Calculated properties

In experiments on bulk TiO2 (rutile, P42/mnm), the smallest direct gap is 3.2 eV. HSE06 hybrid DFT gives the (001) surface of rutile TiO2 (P42/mnm) (7.4 Å film) a theoretical smallest direct gap of 3.193 eV.

HISS+SOC gives an ultrathin sheet of CaI6Th (No. 12) (3 layers thick) a theoretical smallest direct gap of 3.731 eV.

HSE06 hybrid DFT gives the (11-20) facet of cesium tribromide (No. 166) (d_slab = 12.8 Å) a theoretical smallest direct gap of 3.237 eV.

GGA-PBEsol gives KO2Sc (No. 194) a theoretical smallest direct gap of 4.229 eV.

HSE06 hybrid DFT gives Al2Ga3N2P3 (No. 119) a theoretical smallest direct gap of 0.806 eV and a direction-averaged hole mass mh (harmonic mean) of 0.307 mₑ.

DFT-LDA gives the (10-11) facet of AgCl3Mg (No. 148) (d_slab = 10.7 Å) a theoretical smallest direct gap of 2.913 eV.

HSE06 hybrid DFT predicts that the (0 0 1) facet of BiRhSe (No. 198) (d_slab = 9.4 Å) has a theoretical smallest direct gap of 0.551 eV.

HISS gives the (100) surface of K2CdGeSe4 (I-42m) (4.0 Å film) a theoretical smallest direct gap of 3.552 eV.

r2SCAN meta-GGA predicts that the (1 0 0) facet of ordered Mg0.2Cd0.4Hg0.4S (No. 44) (d_slab = 4.1 Å) has a theoretical smallest direct gap of 1.930 eV.

As measured, Al0.2Ga0.8As (alloy, F-43m) has a band gap of 1.7 eV (film, host layers of quantum well solar cell). optB88-vdW gives the (100) surface of Ga4AlAs5 (Imm2) (6.0 Å film) a theoretical smallest direct gap of 0.656 eV.

HSE06+D3 gives a sheet of CrS2 (R3m) (2 layers) a theoretical smallest direct gap of 1.425 eV.

r2SCAN meta-GGA predicts that CsKO (No. 12) (remark: doubtful: it relaxed to a cell whose proportions differ from the given one's by over 8%) has a theoretical smallest direct gap of 1.228 eV.

In the lab, Cd0.8Zn0.2Te (alloy, F-43m) shows an optical gap of 1.57 eV (300 K, transmission cut-on energy, optical transmission). GGA-PBEsol gives the (010) surface of Cd4ZnTe5 (Cm) (6.8 Å film) a theoretical smallest direct gap of 1.560 eV.

optB88-vdW gives the (0 1 0) facet of Ga2InP2Sb (No. 44) (d_slab = 10.3 Å) a theoretical smallest direct gap of 0.187 eV.

DFT-LDA gives the (0 1 0) facet of Cd3Se2Te (No. 44) (d_slab = 13.2 Å) a theoretical smallest direct gap of 0.860 eV.

HISS+SOC gives the (1 0 0) facet of ordered Hg0.4Zn0.6S (No. 44) (d_slab = 5.9 Å) a theoretical smallest direct gap of 3.076 eV.

DFT-LDA predicts that the (100) surface of Sc3InN4 (I4/mmm) (4.5 Å film) has a theoretical smallest direct gap of 1.305 eV.

DFT-LDA gives an ultrathin sheet of zirconium disulfide (No. 166) (5 layers thick) a theoretical smallest direct gap of 1.540 eV.

HSE06 hybrid DFT gives O6PbSnSr2 (No. 14) a theoretical smallest direct gap of 2.383 eV.

HSE06 hybrid DFT gives the (100) surface of Mg2AgGaS4 (I-42m) (11.4 Å film) a theoretical smallest direct gap of 2.660 eV.

GGA-PBEsol gives Ga2GeMgO6 (No. 15) a theoretical smallest direct gap of 2.274 eV.

When bulk BaMoO4 (I41/a) is measured, the band gap is 4.43 eV (Urbach fit of absorption edge). HSE06 hybrid DFT gives the (001) surface of BaMoO4 (P21/m) (7.5 Å film) a theoretical smallest direct gap of 5.969 eV.

Experimentally, bulk HfS0.5Se1.5 (alloy, P-3m1) has a band gap of 1.35 eV (300 K, optical absorption edge). HSE06+D3(BJ) gives an ultrathin sheet of ordered HfS0.5Se1.5 (No. 11) (2 layers thick) a theoretical smallest direct gap of 1.400 eV and a direction-averaged hole mass mh (harmonic mean) of 0.205 mₑ.

Measurements on bulk Ca3N2 (α, anti-bixbyite, Ia-3) find a band gap of 1.55 eV. WC predicts that the (10-11) surface of Ca3N2 (P-3m1) (17.8 Å film) has a theoretical smallest direct gap of 1.164 eV.